First-principles data

Q: What does DFT-LDA give for Sr substituting for K in RbKCl2 [P4/mmm] (1 in 8)?
A: The cell parameter a is 4.452 Å, the lattice constant c is 6.305 Å, the mean distance between the dopant and its 6 nearest neighbours is 2.894 Å and the relative change in volume per atom is 2.366 %.

Task: estimate the DFT (PBEsol) result for Li2 O6 Sb1 Ta1 [R3, rhombohedral].
Answer: cell parameter a 5.141 Å and lattice constant c 13.69 Å

Task: estimate the DFT (PBE) result for Nb1 O5 V1 [P1, triclinic].
Answer: cell parameter a 3.726 Å, lattice constant b 4.099 Å and lattice constant c 6.462 Å

Task: estimate the DFT (PBE) result for trigonal Te [P3121].
Answer: cell parameter a 4.511 Å, lattice constant c 5.960 Å, density ρ 6.053 g/cc, avg. NN distance r$_{NN}$ 2.893 Å and minimum nearest-neighbour distance 2.893 Å
Experimentally, Te (P3121) has a = 4.456, c = 5.927 Å (hexagonal A8, 293 K) and a density of 6.24 g/cm³ (hexagonal-rhombohedral, 293 K).

Task: estimate the DFT (PBE) result for Ge1 Sc2 Se4 [I-4m2, tetragonal].
Answer: cell parameter a 5.519 Å, lattice constant c 10.96 Å, density ρ 4.759 g/cc, avg. NN distance r$_{NN}$ 2.692 Å and mean nearest-neighbour (NN) distance of selenium for a coordination number of 4 2.747 Å

Task: estimate the DFT (PBEsol) result for FeCoB2 [Pmn21].
Answer: cell parameter a 2.985 Å, lattice constant b 5.212 Å and lattice constant c 3.920 Å

Task: estimate the DFT-LDA result for Ga replacing Si (site 3 of 4) in ordered Sn$_{0.1}$Si$_{0.4}$Ge$_{0.5}$ [Cm, monoclinic] (1-in-12 replacement).
Answer: cell parameter a 13.19 Å, lattice constant b 3.954 Å, lattice constant c 9.737 Å, mean distance between the dopant and its 4 nearest neighbours 2.415 Å and relative change in volume per atom 0.384 %

Q: What does DFT (r2SCAN) give for WRu3O8 [Pmmm]?
A: The cell parameter a is 3.069 Å, the lattice constant b is 6.443 Å and the lattice constant c is 6.507 Å.

Task: estimate the DFT (r2SCAN) result for In1 N5 Sc3 Y1 [R3m, rhombohedral].
Answer: cell parameter a 3.279 Å and lattice constant c 39.74 Å

Q: What does DFT (r2SCAN) give for Ca1 O3 Ru1 [Pnma, orthorhombic]?
A: The cell parameter a is 5.539 Å, the lattice constant b is 7.662 Å, the lattice constant c is 5.341 Å, the density ρ is 5.542 g/cc, the avg. NN distance r$_{NN}$ is 2.051 Å and the minimum nearest-neighbour distance is 1.986 Å.
In the lab, Ca1 O3 Ru1 (Pnma) shows a = 5.531, b = 7.646, c = 5.341 Å (diffraction, on the paper's own axes).

Task: estimate the DFT (PBE) result for wurtzite GaN.
Answer: cell parameter a 3.218 Å, lattice constant c 5.243 Å, density ρ 5.913 g/cc, avg. NN distance r$_{NN}$ 1.967 Å and mean nearest-neighbour (NN) distance of nitrogen for a coordination number of 4 1.969 Å
Experimentally, GaN (P63mc) has a = 3.18, c = 5.166 Å (300 K) and a density of 6.15 g/cm³ (298 K).

Task: estimate the DFT (PBE) result for Fe1 Pd1 V2 [P4/mmm, tetragonal].
Answer: cell parameter a 2.702 Å, lattice constant c 7.116 Å, density ρ 8.441 g/cc, avg. NN distance r$_{NN}$ 2.529 Å and minimum nearest-neighbour distance 2.472 Å

Task: estimate the DFT (PBEsol) result for Mn replacing Cu (next to 1 Au, 1 Cu and 6 Sn) in Au1 Cu3 Sn4 [P-3m1, trigonal] (1-in-12 replacement).
Answer: cell parameter a 4.170 Å, lattice constant c 10.26 Å, mean distance between the dopant and its 8 nearest neighbours 2.663 Å and relative change in volume per atom 0.026 %

Task: estimate the DFT (PBEsol) result for F substituting for O (next to 1 Si and 2 Ti) in TiSiO4 [Cmmm] (12.5% F).
Answer: cell parameter a 6.447 Å, lattice constant b 6.286 Å, lattice constant c 2.756 Å, mean distance between the dopant and its 3 nearest neighbours 2.051 Å and relative change in volume per atom 2.212 %

Task: estimate the DFT (PBE) result for ZrWGe2Si2 [Amm2].
Answer: cell parameter a 4.750 Å, lattice constant b 4.762 Å, lattice constant c 8.437 Å, density ρ 8.291 g/cc, avg. NN distance r$_{NN}$ 2.746 Å and minimum nearest-neighbour distance 2.731 Å

Task: estimate the DFT (r2SCAN) result for In1 P4 Y3 [Pm-3m, cubic].
Answer: cell parameter a 5.665 Å